Crystal, Space group, Case, measured, Functional, Remark, Highest optical phonon frequency at Γ [cm⁻¹]
SrScAgTe3, "P2_1/m, No. 11", -, -, MACE-MPA-0+D3(BJ) (machine-learned potential), doubtful: it relaxed to a cell whose proportions differ from the given one's by over 8%; without LO-TO splitting, 216
Ba2Bi2S7, "Imma, No. 74", -, -, MACE-MPA-0 (machine-learned potential), without LO-TO splitting, 309
Nb2Sn3S10, "C2/m, No. 12", -, -, rVV10, without LO-TO splitting, 394
MgAl2Ga, "I-4m2, No. 119", -, -, MACE-MPA-0 (machine-learned potential), without LO-TO splitting, 238
Ga3AlNSb3, "R3m, No. 160", -, -, PET-MAD-S 1.6 (machine-learned potential), without LO-TO splitting, 611
GaAl4N2As3, "I-4m2, No. 119", -, -, MACE-MPA-0 (machine-learned potential), doubtful: it relaxed to a cell whose proportions differ from the given one's by over 8%; without LO-TO splitting, 519
Y2Ru3Cu, "R-3m, No. 166", -, -, PET-MAD-S 1.6 (machine-learned potential), without LO-TO splitting, 247
β-uranium disilicide, "P6/mmm, No. 191", under biaxial strain of +3% in the (10-10) plane, -, DFT (PBEsol), without LO-TO splitting, 479
HfGe2SiO8, Cmmm, -, -, MACE-MPA-0 (machine-learned potential), without LO-TO splitting, 852
Nb3GaC2, P63/mmc, -, -, PET-OMAD-S (machine-learned potential), without LO-TO splitting, 629
Be8HfTi3, "Fmmm, No. 69", -, -, PET-MAD-S 1.6 (machine-learned potential), without LO-TO splitting, 642
TaMo2N3, "R32, No. 155", -, -, hybrid DFT (HSE06), without LO-TO splitting, 570
B1 cadmium oxide, -, uniaxial [001] strain of +0.75%, "unstrained CdO (rocksalt, Fm-3m): highest zone-centre phonon 262 cm⁻¹ (infrared measurements)", DFT (r2SCAN), without LO-TO splitting, 277
HfZr2C2, "P3m1, No. 156", -, -, PET-OMat-S (machine-learned potential), without LO-TO splitting, 606
Au2Cu3NiIn2, "Amm2, No. 38", -, -, MACE-MPA-0 (machine-learned potential), without LO-TO splitting, 177
PbZn3S2Se2, Cmm2, -, -, MACE-MPA-0 (machine-learned potential), without LO-TO splitting, 275
TaPd2Au, "I4/mmm, No. 139", -, -, EAM (force field), doubtful: it relaxed to a cell whose proportions differ from the given one's by over 8%; without LO-TO splitting, 173
SrPt2P2, "I4/mmm, No. 139", -, -, hybrid DFT (HSE06), without LO-TO splitting, 322
Ga3Se3S, "R-3m, No. 166", -, -, DFT (PBEsol), without LO-TO splitting, 292
Lu3InC, "Pm-3m, No. 221", -, -, PET-MAD-S 1.6 (machine-learned potential), without LO-TO splitting, 421
CsGeBiCl6, P312, -, -, hybrid DFT (HSE06), without LO-TO splitting, 246
La4Ga3, "R-3, No. 148", -, -, DFT (PBEsol), without LO-TO splitting, 145
Fr8Pd4Bi3Sb, "Imm2, No. 44", -, -, PET-MAD-S 1.6 (machine-learned potential), without LO-TO splitting, 200
TiMoCN, "P4/mmm, No. 123", cell parameters taken from TiZrCN, -, PET-OMAD-S (machine-learned potential), without LO-TO splitting, 491
Y2Ni4InSi3, "P-4m2, No. 115", -, -, SevenNet-l3i5 (machine-learned potential), without LO-TO splitting, 373
MoPtAgAl, "F-43m, No. 216", -, -, PET-OMat-S (machine-learned potential), without LO-TO splitting, 228
Au2SnSb, "P4/mmm, No. 123", -, -, DFT (PBEsol), without LO-TO splitting, 134
LiHf2Cl6, "P-31m, No. 162", -, -, DFT-LDA, without LO-TO splitting, 321
La3Cu, P4/mmm, -, -, PET-OMat-S (machine-learned potential), without LO-TO splitting, 101
MgCdY6In4, "P4/mmm, No. 123", -, -, DFT (PBEsol), without LO-TO splitting, 232
VNi, "P4/mmm, No. 123", -, -, MACE-MPA-0 (machine-learned potential), without LO-TO splitting, 250
Hf3ZrO8, "R-3m, No. 166", -, -, MACE-MPA-0+D3(BJ) (machine-learned potential), without LO-TO splitting, 661